Q: What does DSH give for Bi2O10Te3 (space group C2/c, monoclinic) ((001) in-plane biaxial strain of -2.25%)?
A: The calculated band gap is 4.77 eV.

Task: estimate the HSE06+D3(BJ) result for Hf2ReS3Se3 (space group Cm, monoclinic) ((001) in-plane biaxial strain of -0.5%).
Answer: calculated band gap 0.00 eV

Q: What does LDA give for barium indate (space group Ima2, orthorhombic)?
A: The calculated band gap is 0.84 eV.
Experimentally, it has an optical gap of 2.94 eV (at an unstated temperature, by diffuse reflectance spectroscopy, on a polycrystal).

Task: estimate the HSE06 result for AlGaIn5N7 (space group R3m, rhombohedral) (uniaxial strain ε = -1.5% along [0001]).
Answer: calculated band gap 1.73 eV

Q: What does LDA give for Al2NbO8Ta (space group Cm, monoclinic)?
A: The calculated band gap is 3.64 eV.

Task: estimate the PBEsol result for Mo3Nb4V2 (space group P-3m1, trigonal) ((0001) in-plane biaxial strain of -1%).
Answer: calculated band gap 0.00 eV

Q: What does GFN1-xTB (tight binding) give for Pt3S3Se7Ti2 (space group P3m1, trigonal) (applied [11-20]–[1-100] shear of +5.4%)?
A: The calculated band gap is 0.00 eV.

Q: What does B1WC give for Be3MgSeTe3 (space group R3m, rhombohedral)?
A: The calculated band gap is 2.85 eV.

Task: estimate the HSE06 result for Cr2InO8Sc (space group P-3m1, trigonal).
Answer: calculated band gap 2.07 eV

Q: What does HSE03 give for Cu2Pd3W (space group P4/mmm, tetragonal) ((001) in-plane biaxial strain of -1%)?
A: The calculated band gap is 0.00 eV.

Task: estimate the DD-r²SCANH result for GeNiO3 (space group R32, rhombohedral).
Answer: calculated band gap 3.65 eV

Task: estimate the GW (G₀W₀@r²SCAN) result for C4H12Br4FeP (space group F-43m, cubic) (pressurized to 1 GPa).
Answer: calculated band gap 4.24 eV

Task: estimate the HSE06 result for O8PbSc4Sr (space group P-31m, trigonal).
Answer: calculated band gap 4.43 eV

Q: What does MS0 give for CsGeBiI6 (space group P312)?
A: The calculated band gap is 2.66 eV.

Q: What does B3PW91 give for C7H7NO3S (space group P-1, triclinic)?
A: The calculated band gap is 3.30 eV.

Q: What does r2SCAN give for As4LaSc3Te4 (space group Pm, monoclinic)?
A: The calculated band gap is 0.15 eV.